Measurements on KZn4(BO3)3 (P2/c) find a volume of 12.70 Å³/atom (diffraction). With SCAN, we obtain for KZn4(BO3)3 (P2/c) a V/N of 12.5 Å³ per atom. Measurements on KBaB5O9 (P21/c) find a volume of 12.29 Å³/atom (296 K, diffraction). Calculations on KBaB5O9 (P21/c) with optB88-vdW yield a V/N of 12.3 Å³ per atom. When IrSi (Pnma) is measured, the volume is 13.99 Å³/atom (diffraction). Calculations on MnP-type IrSi with MACE-MPA-0 (a learned potential that was trained on PBE), at its own relaxed structure and not DFT's yield a V/N of 14.4 Å³ per atom. As measured, MnB4 (C2/m) has a volume of 7.33 Å³/atom (diffraction). Calculations on the manganese boride MnB4 (P21/c) with AM05 yield a V/N of 7.0 Å³ per atom.